Crystal	Symmetry	System	experimental value	Method	Remark	Result
orthorhombic cesium strontium bromide	Pnma	(100) surface plane, 12.6 Å film	-	HSE06@PBE	-	E$_{vac}$ − E$_{VBM}$ 7.50 eV
zinc blende ZnTe	-	-	volume 28.22 Å³/atom (diffraction)	PBE	-	volume per atom 29.8 Å³ per atom
orthorhombic ordered Sn$_{0.5}$Ge$_{0.5}$O$_2$	Cmmm	N dopant on an O site (next to 1 Ge and 2 Sn), 1 in 16	-	PBEsol+D3(BJ)	-	net spin magnetisation per cell 1 Bohr magnetons; highest spin magnetic moment among all atomic sites 0.292 Bohr magnetons
monoclinic Nb$_6$AsP$_5$	C2	W dopant on a Nb site (site 4 of 4), 1 in 30	-	PBE	-	theoretical E$_{LUMO}$ − E$_{HOMO}$ 0.000 eV
orthorhombic Sn$_5$ZnO$_6$ (tin zinc oxide)	Pmm2	-	-	PBE+D3(BJ)	doubtful: the gap is so narrow that the bands may be inverted	electron effective mass 0.44 m_e
rhombohedral ordered CdS$_{0.6}$Se$_{0.2}$Te$_{0.2}$	R3m	(11$\bar{2}$0) surface plane, 4.2 Å film	-	PBE+D3(BJ)	-	theoretical electronic band gap 2.16 eV
monoclinic ordered GeS$_{0.2}$Se$_{0.2}$Te$_{0.6}$	Cm	(010) surface plane, 4.1 Å film	-	HSE06	-	theoretical electronic band gap 1.44 eV
orthorhombic FePtNi intermetallic	Imm2	(100) surface plane, 4.0 Å film	-	PBE	-	workfunction 4.65 eV
trigonal RuIr intermetallic	P$\bar{3}$m1	(0001) surface plane, 8.6 Å film	-	r2SCAN	doubtful: it includes the strain energy of another functional's geometry	surface energy σ 2.12 J/m2
α-cristobalite SiO2	P41212	neutral Cu interstitial, 24-atom cell	undoped SiO2 (amorphous): band gap 9.3 eV (photoconductivity)	HSE06	doubtful	theoretical largest energy gap near the Fermi level 2.329 eV
MgAgAs-type ScAuSn	-	(110) surface plane, 4.6 Å film	-	PBE	-	surface energy σ 1.11 J/m2
ordered MoSSe$_{0.5}$Te$_{0.5}$	-	two-dimensional crystal	-	PBE	doubtful	conduction band minimum below the vacuum level 3.49 eV
cubic ZnGeFe$_4$O$_8$	F$\bar{4}$3m	-	-	RPBE	-	net magnetization 1.29 Bohr magnetons per atom
orthorhombic ordered In$_{0.5}$Ga$_{0.5}$P$_{0.5}$As$_{0.5}$	I2$_1$2$_1$2$_1$	-	-	PBE+D4	-	excess enthalpy over a mechanical mixture of P$\bar{4}$m2 In$_2$PAs and P$\bar{4}$m2 Ga$_2$PAs 11.12 meV atom⁻¹
tetragonal LiFeP (lithium iron phosphide)	P4/nmm	(100) surface plane, 3.7 Å film	-	PET-OMat-S (machine-learned potential)	-	surface energy σ 1.39 J/m2
hexagonal titanium	P6/mmm	(0001) surface plane, 9.3 Å film	Ti (P63/mmc): work function 4.45 eV ((0001) face)	PBEsol	-	workfunction 3.41 eV
cubic titanium orthosilicate	F$\bar{4}$3m	Bi dopant on a Ti site, 1 in 4	-	PBEsol	-	⟨d⟩ from the doped site to its 4 NNs 2.112 angstrom; volume change per atom -7.815 %
orthorhombic CoNiAl$_2$ intermetallic	Pmma	(100) surface plane, 8.1 Å film	-	BLYP	-	D(E) averaged from about 0.2 eV below to about 0.2 eV above E$_F$ 0.454 states/eV per atom
GaAlAsBi	R3m	(11-20) surface, 4.3 Å film	-	PBE+D3(BJ)	-	surface energy σ 0.49 J/m2
cubic Rh$_3$Pt intermetallic	Pm$\bar{3}$m	-	-	PBEsol	-	formation energy -0.02 eV atom⁻¹
tetragonal ordered CdS$_{0.5}$Se$_{0.5}$	P4/mmm	(110) surface plane, 5.5 Å film	-	PBEsol	-	surface energy σ 0.27 J/m2
tetragonal WPt$_3$ intermetallic	I4/mmm	(100) surface plane, 5.9 Å film	-	PBE	-	D(E) averaged from about 0.2 eV below to about 0.2 eV above E$_F$ 1.027 states/eV per atom
hexagonal Si$_5$C	P$\bar{6}$m2	neutral Si vacancy (site 1 of 5), 36-atom cell, Si-rich	-	r2SCAN	-	formation energy E$_f$ 1.71 eV
CaF2	Pmc21	(010) surface, 8.3 Å film	CaF2 (Fm-3m): ionisation energy 11.96 eV (printed as work function, counted from valence band top)	PBEsol	-	E$_{vac}$ − E$_{VBM}$ 7.74 eV
IrSi2	Fm-3m	(111) surface, 9.8 Å film	-	r2SCAN	-	D(E) averaged from about 0.2 eV below to about 0.2 eV above E$_F$ 0.550 states/eV per atom
rutile titanium(IV) oxide	P4$_2$/mnm	(100) surface plane, 9.3 Å film	TiO2 (rutile, P42/mnm): electron affinity 4 eV (single crystal, vacuum-reduced n-type, derived using Au work function 4.9 eV, Au Schottky barrier height)	LDA	-	conduction band minimum below the vacuum level 5.67 eV
orthorhombic ordered Mg$_{0.75}$Zn$_{0.25}$S	Cmmm	-	-	HSE06@PBE	-	theoretical electronic band gap 2.27 eV
trigonal PdPtTe$_2$ (palladium platinum telluride)	P$\bar{3}$m1	neutral interstitial N atom, 36-atom cell, from the pure elements	-	PET-OMat-S (machine-learned potential)	-	formation energy E$_f$ 2.69 eV
orthorhombic WMoN (tungsten molybdenum nitride)	Imma	-	-	r2SCAN	-	volume per atom 12.1 Å³ per atom
cubic ordered Ba$_{0.5}$Sr$_{0.5}$Zr$_{0.5}$Ti$_{0.5}$O$_3$	F$\bar{4}$3m	-	-	r2SCAN	-	bulk modulus 175 GPa
rhombohedral AuInSn intermetallic	R$\bar{3}$m	(0001) surface plane, 15.3 Å film	-	PET-OMAD-S (machine-learned potential)	-	surface energy σ 0.47 J/m2
WMoSi4	-	(100) film, about 8 Å thick ({001} on the underlying tetragonal axes), with Al for the outermost Si	-	WC	-	D(E) averaged from about 0.2 eV below to about 0.2 eV above E$_F$ 0.765 states/eV per atom